hexagonal trimagnesium dinitride (space group P6$_{3}$/mmc), (0001) plane strained biaxially by +3% by revPBE0 -> calculated smallest valence-to-conduction band gap at the same k-point 3.028 eV [experiment: unstrained Mg3N2 (anti-bixbyite, Ia-3): band gap 2.8 eV]
tetragonal ordered In$_{0.25}$Ga$_{0.25}$Al$_{0.5}$P (space group I$\bar{4}$) by CAM-B3LYP -> calculated smallest valence-to-conduction band gap at the same k-point 5.034 eV
tetragonal Zr$_{2}$RuIn (space group P4/mmm) by PBEsol+DMFT -> maximum PM-phase persistent d-shell moment 0.071 μB, largest instantaneous d-electron local moment 1.490 μB, mass enhancement factor 1.026
VCoGe (space group F-43m) by HSE06 -> unit-cell parameter a 5.439 Å, volumetric mass density 7.533 g/cm3, average nearest-neighbour interatomic distance 2.355 Å, mean separation ⟨d⟩ between germanium and its 4 closest neighbors 2.355 Å
monoclinic ordered Mg$_{0.75}$Zn$_{0.25}$Se$_{0.25}$Te$_{0.75}$ (space group Cm), (100) plane strained biaxially by +1.5% by r2SCAN -> lowest Γ-point phonon frequency excluding acoustic modes (imaginary reported as negative) 44.11 cm-1
2H-WSe2 (space group P63/mmc), -3% uniaxial strain along [11-20] by rev-vdW-DF2 -> calculated energy band gap 0.96 eV [experiment: unstrained WSe2 (2H, P63/mmc): band gap 1.2 eV]
tetragonal titanium(IV) telluride (space group I4/mmm) by r²SCAN+rVV10 -> V/N 25.4 Å³ per atom [experiment: TiTe2 (P-3m1): volume 26.76 Å³/atom (diffraction)]
Hg2Mg3ZnS6 (space group Cm) by LDA -> electron effective mass 0.12 m₀
trigonal ordered Hf$_{0.75}$Ti$_{0.25}$Se$_{1.25}$Te$_{0.75}$ (space group P3m1), P = 2 GPa by r²SCAN+rVV10 -> unit-cell parameter a 3.733 Å, unit-cell edge length c 24.85 Å, volumetric mass density 7.536 g/cm3, average nearest-neighbour interatomic distance 2.695 Å, shortest center-to-vertex distance in the Hf coordination polyhedron 2.657 Å, distance from Hf to its farthest first-shell neighbor 2.835 Å
monoclinic ordered AuGaTe$_{0.5}$Se$_{1.5}$ (space group C2) by PET-OMat-S (machine-learned potential) (remark: doubtful: the cell and its end members may not have kept one structure) -> formation energy referenced to the I$\bar{4}$2d phases of AuGaTe$_{2}$ and AuGaSe$_{2}$ 4.102 meV atom⁻¹
InGaS2Se (space group Cmc21), -1.5% uniaxial strain along [010] by rVV10 -> V/N 24.0 Å³ per atom
LaPd4Au (space group Cmmm), on the lattice of LaPd4Cu by PBEsol -> DOS near E$_{F}$ (about ±0.2 eV) 0.584 states/eV per atom, directionally averaged bare plasma frequency 4.377 eV, (ρλ)_avg over directions 13.05 10⁻¹⁶ Ω m²
orthorhombic strontium monoaluminate (space group Pnma), P = 10 GPa by HSE06 -> V/N 9.6 Å³ per atom [experiment: SrAl2O4 (P21) at ambient pressure: volume 13.71 Å³/atom (diffraction)]
cubic Zn$_{3}$PtSn$_{8}$ (space group Pm$\bar{3}$m) by SevenNet-l3i5 (machine-learned potential) -> formation enthalpy -0.07 eV/atom
monoclinic BaHBr$_{2}$ (space group P2/m) by PBEsol -> ε(0) 8.6
tetragonal RbTaAs$_{2}$ (space group I$\bar{4}$2d) by rSCAN -> electron effective mass 0.52 m₀
tetragonal VGeAs (space group I4mm) by SCAN -> V/N 14.4 Å³ per atom
tetragonal Mg$_{2}$ScZrAu$_{2}$Cu$_{2}$ (space group P$\bar{4}$m2), using the Mg$_{2}$ScZrAu$_{2}$Ag$_{2}$ cell parameters by PBEsol -> DOS near E$_{F}$ (about ±0.2 eV) 0.620 states/eV per atom
tetragonal Y$_{2}$AgCu (space group P4/mmm) by HSE06 -> calculated energy band gap 0.00 eV
orthorhombic Cr$_{3}$Co$_{6}$InGa$_{2}$ (space group Immm) by PBEsol -> calculated energy band gap 0.00 eV
AlB3N3P (space group R3m) by HSE06 -> DOS near E$_{F}$ (about ±0.2 eV) 0.034 states/eV per atom, Voigt–Reuss–Hill shear modulus 139.2 GPa, modulus of elasticity (Hill average) 349.3 GPa, C11 418.0 GPa, C12 129.4 GPa, C13 106.5 GPa
orthorhombic ordered Al$_{0.5}$In$_{1.5}$SbBi (space group Fmm2) by PBEsol -> V/N 34.7 Å³ per atom
monoclinic carborundum (space group C2/m), uniaxial strain ε = -1.2% along [100] by PET-OMat-S (machine-learned potential) (remark: without LO-TO splitting) -> highest phonon wavenumber at q = 0 (without LO–TO splitting) 959 cm-1 [experiment: unstrained SiC (3C (zinc blende), F-43m): highest zone-centre phonon 797.5 cm⁻¹ (292 K, FTIR reflectance)]
monoclinic Mg$_{3}$Zn$_{3}$S$_{2}$Se$_{4}$ (space group Cm), uniaxial strain ε = -1% along [010] by PBEsol -> E(ε) − E(0) 0.449 meV atom⁻¹, σ$_{uniaxial}$ (tensile > 0) -0.627 GPa
tetragonal NaGaS$_{2}$ (space group I$\bar{4}$2d) by PET-MAD-S 1.6 (machine-learned potential) -> C44 22.96 GPa, VRH Poisson's ratio 0.367, longitudinal sound speed in the polycrystalline material 4.197 km/s, transverse acoustic velocity v$_{T}$ in polycrystalline form 1.924 km/s, Θ$_{D}$ (elastic) 227.8 K
Ti2VRh (space group P4/mmm) by r2SCAN (remark: without LO-TO splitting) -> highest phonon wavenumber at q = 0 (without LO–TO splitting) 303 cm-1
trigonal AlPbO$_{3}$ (space group P$\bar{3}$1m), uniaxial strain ε = -1% along [11$\bar{2}$0] by HSE06 -> unit-cell parameter a 5.041 Å, unit-cell edge length c 6.693 Å, volumetric mass density 6.405 g/cm3, average nearest-neighbour interatomic distance 1.924 Å, shortest center-to-vertex distance in the Pb coordination polyhedron 2.062 Å, distance from Pb to its farthest first-shell neighbor 2.063 Å
orthorhombic Ag$_{2}$HgSnSe$_{2}$Te$_{2}$ (space group Fmm2) by PET-OMAD-S (machine-learned potential) -> lowest Γ-point phonon frequency excluding acoustic modes (imaginary reported as negative) 19.54 cm-1, lattice thermal conductivity (κ$_{xx}$ + κ$_{yy}$ + κ$_{zz}$)/3 at 300 K 0.497 W/(m K), average κ$_{L}$ at 300 K (isotopically pure) 0.497 W/(m K)
trigonal YTlGeI$_{6}$ (space group P312) by evGW0@r²SCAN -> calculated smallest valence-to-conduction band gap at the same k-point 4.306 eV
cubic ZrNbVW (space group F$\bar{4}$3m) by MACE-MPA-0 (machine-learned potential) (remark: without LO-TO splitting) -> highest phonon wavenumber at q = 0 (without LO–TO splitting) 203 cm-1
tetragonal Ag$_{4}$SnSb (space group P4/mmm), (110) plane strained biaxially by +1% by AM05 -> V/N 19.6 Å³ per atom
ZrInSi2 (space group P4/mmm), on the lattice of ZrInAl2 by PBEsol -> DOS near E$_{F}$ (about ±0.2 eV) 0.528 states/eV per atom, directionally averaged bare plasma frequency 7.187 eV, Drude plasma frequency for light polarized in the basal plane 7.299 eV, Drude plasma energy ħω_p along the c axis 6.957 eV, (ρλ)_avg over directions 8.361 10⁻¹⁶ Ω m², in-plane ρλ product 8.110 10⁻¹⁶ Ω m²